DFT results

Cd2MnI5Cl (Cm) / DFT-HSE06 / largest spin moment on one atom: 4.548 μB
Mn<sub>3</sub>V<sub>2</sub>O<sub>8</sub> (#2) / MS0 / largest spin moment on one atom: 4.470 μB; vs expt.: Mn3V2O8 (Cmce): ordered moment 3.9 μB (for Mn, 3.04 K, neutron powder diffraction)
MgMn<sub>3</sub>STe<sub>3</sub> (#38) / PBEsol+SOC (remark: not the ground state) / largest spin moment on one atom: 4.380 μB / largest orbital moment on one atom, in size: 0.020 μB
V3MoS5Se3 (P3m1) / HISS / largest spin moment on one atom: 1.278 μB
Ni<sub>2</sub>CuAgC<sub>8</sub>N<sub>8</sub> (#38) / DFT (LDA) (remark: doubtful: the run may have ended in a false, metastable or unconverged electronic or spin state) / largest spin moment on one atom: 0.000 μB
MnAl<sub>2</sub>Te<sub>4</sub> (#121), +1.12% shear strain between [001] and [110] / HISS / largest spin moment on one atom: 4.672 μB / energy relative to the unstrained cell: 0.233 meV/atom / shear stress: 0.209 GPa
wolframite-type NiMoO4 (P2/c), -1% biaxial strain in the (001) plane / DFT-r2SCAN (remark: not the ground state) / largest spin moment on one atom: 1.639 μB / energy relative to the unstrained cell: 1.913 meV/atom / mean in-plane stress, positive in tension: -2.934 GPa; vs expt.: unstrained NiMoO4 (C2/m): ordered moment 1.62 μB (for Ni, 1.5 K, neutron powder diffraction)
Ce<sub>2</sub>O<sub>2</sub>S (#164) / DFT-HSE06 / largest spin moment on one atom: 0.913 μB